Computed values

Y2Se3 [Fddd, orthorhombic] by DFT (r2SCAN) => net moment 0.00 μB/atom
CuAu-I-type MnPt(101) by DFT (r2SCAN) => surface energy 1.76 J/m2
Sc4AgAl3 [Pmmm, orthorhombic] by DFT (r2SCAN) => net moment 0.00 μB/atom
Co8Pt3 [I4/mmm, tetragonal] by DFT (r2SCAN) => net moment 1.51 μB/atom
ThCr2Si2-type LaCo2Si2 [I4/mmm, tetragonal] by r2SCAN+DMFT at 600 K with a fixed double counting, paramagnetic => paramagnet's gap by DMFT 0.0 eV, mass enhancement by DMFT 1.37, instantaneous local moment by DMFT 1.363 μB, lasting local moment by DMFT 0.23 μB
Na2SO4 [Pnma, orthorhombic] by DFT (r2SCAN) => volume 12.3 Å³/atom; vs lab value: Na2SO4 (Cmcm): volume = 12.57 Å³/atom (diffraction)
YI3 [R-3] by hybrid DFT (HSE06) => computed least direct gap 3.92 eV
Cu2ZnGeTeS3 [Cm] by r2SCAN+rVV10 => shear modulus 33 GPa, Young's modulus 87 GPa
C15 Laves phase BaRh2 by DFT (r2SCAN) => bulk modulus 105 GPa
SrTe3O8 [P42/m, tetragonal] by DFT (r2SCAN) => shear modulus 30 GPa, Young's modulus 81 GPa
NaInO2 [R-3m] by DFT (r2SCAN) => relative energy of the chalcopyrite form 176 meV per atom
NaSi [C2/c, monoclinic] by DFT (r2SCAN) => volume 23.4 Å³/atom; vs lab value: volume = 24.23 Å³/atom (293 K, diffraction)
MgV2O2F6 [P1] by r2SCAN+U => energy of formation -3.08 eV/atom
SrFe2(P2O7)2 [P-1, triclinic] by r2SCAN+U => density 3.52 g/cm³, energy above competing phases -20 meV/atom
α-MnMoO4 [C2/m, monoclinic] by hybrid DFT (HSE06) => largest atomic moment 4.20 μB, magnetisation 0.00 T, lead of parallel spins over the best other order -5 meV per magnetic atom
Zn2Sn2Sb3N [C2, monoclinic] by DFT (r2SCAN) => computed band gap 0.00 eV
chalcopyrite CuGaSe2 by AMSET (on r2SCAN's bands) => mobility of electrons in the cell 1905.3 cm²/(V s), mobility of holes in the cell 95.3 cm²/(V s)
ZnTi6N4 [Cmcm, orthorhombic] by DFT (r2SCAN) => net moment 0.00 μB/atom
WRu5Si4(10-11) [R-3m, rhombohedral] by DFT (r2SCAN) => surface energy 1.61 J/m2
delta′-SrSiO3 by hybrid DFT (HSE06) => computed band gap 6.51 eV
B2 RuAl by DFT (r2SCAN) => volume 13.3 Å³/atom; vs lab value: volume = 13.39 Å³/atom (diffraction)
Sc5GeS4 [I4/m, tetragonal] by DFT (r2SCAN) => tensile strain at the peak stress 16 %, ideal tensile strength along c 14.2 GPa
Sr2CuTeO6 [I4/m] by DFT (r2SCAN) => shear modulus 55 GPa, Young's modulus 145 GPa
chalcopyrite CuInTe2 by the relaxation of a second structure type (r2SCAN+rVV10) => computed change of the functional's gap to the α-NaFeO2-type form -0.46 eV, change of volume to the α-NaFeO2-type form -18.0 %